Calculated properties

With r²SCAN, we obtain for Mo3Al8 [C2/m] (-1% uniaxial strain along [010]) a density of states within about 0.4 eV of the Fermi level of 0.168 states/eV per atom, an energy relative to the unstrained cell of 1.005 meV/atom and a uniaxial stress, positive in tension of -2.128 GPa.
Calculations on MoSSe [P-3m1, no. 164] with PBE+D3(BJ) yield a lattice constant a of 3.219 Å, a lattice constant c of 12.45 Å, a density of 6.150 g/cm³ and a mean distance to the nearest neighbour of 2.445 Å.
Calculations on GaBaLiP2 [I-4m2, no. 119] (uniaxial ε_[001] = +2%, ε_⊥ = 0) with MACE-MPA-0 (machine-learned potential) yield an energy relative to the unstrained cell of 2.125 meV/atom and a uniaxial stress, positive in tension of 1.565 GPa.
Calculations on ordered Ge0.75Si0.25 [P-6m2, no. 187] (+2% uniaxial deformation along [0001]) with PET-OMAD-S (machine-learned potential) yield a lowest optical phonon at the zone centre (negative if imaginary) of 52.06 cm⁻¹.
Calculations on a free-standing 2D crystal of gallium monoselenide (uniaxial ΔL/L_0 = -3% along the in-plane direction orthogonal to a shortest lattice vector) with r²SCAN+D3(BJ)-ATM yield a lowest optical phonon at the zone centre (negative if imaginary) of 57.14 cm⁻¹.
Calculations on CoNiF4 [Cmmm] (+1.2% biaxial strain in the (001) plane) with LDA (VWN)+U yield a magnetic moment of 0.17 μB per atom.
Calculations on SnGe2SiO8 [C2/m, no. 12] with MACE-MPA-0 (machine-learned potential) yield a formation energy of -2.00 eV per atom.
Calculations on Sn3Zn2O8 [P6_3mc, no. 186] ((0001) plane strained biaxially by -1%) with HSE06@PBE yield a calculated band gap of 3.33 eV.
Calculations on Zn2SSe [P3m1] with PBEsol+U yield a volume of 20.0 Å³ per atom.
Calculations on Mo2WHfN4 [P3m1, no. 156] (at 5 gigapascals) with r²SCAN yield a lattice constant a of 2.877 Å, a lattice constant c of 11.48 Å, a density of 12.32 g/cm³, a mean distance to the nearest neighbour of 2.181 Å, a shortest distance from W to its first shell of neighbours of 2.175 Å and a longest distance from W to its first shell of neighbours of 2.183 Å.
Calculations on dibismuth tritelluride [R-3m, no. 166] ((0001) plane strained biaxially by -1.5%) with LDA yield a volume of 32.7 Å³ per atom. As measured, unstrained Bi2Te3 (R-3m) has a volume of 33.95 Å³/atom (diffraction).
Calculations on AlAgSb4O12 [P2/m, no. 10] with r²SCAN (remark: doubtful) yield a density of states within about 0.4 eV of the Fermi level of 0.044 states/eV per atom.
Calculations on α-potassium hydrogen fluoride (uniaxial ε_[100] = +1.5%, ε_⊥ = 0) with HSE06@PBE yield a calculated band gap of 9.06 eV.
With r²SCAN+D3(BJ), we obtain for anti-CdCl2-type cesium monoxide ((0001) plane strained biaxially by +1.2%) a volume of 33.0 Å³ per atom. Measurements on unstrained Cs2O (R-3m) find a volume of 33.10 Å³/atom (diffraction).
Calculations on InGaScAlO6 [Cm] (+2.4% biaxial strain in the (001) plane) with PBE yield a calculated band gap of 2.54 eV.
Calculations on a free-standing 2D crystal of ordered TiS0.5Se1.5 (uniaxial ΔL/L_0 = -0.75% along the in-plane direction orthogonal to a shortest lattice vector) with LDA yield an energy relative to the unstrained cell of 0.628 meV/atom and a uniaxial stress, positive in tension of -0.500 N/m.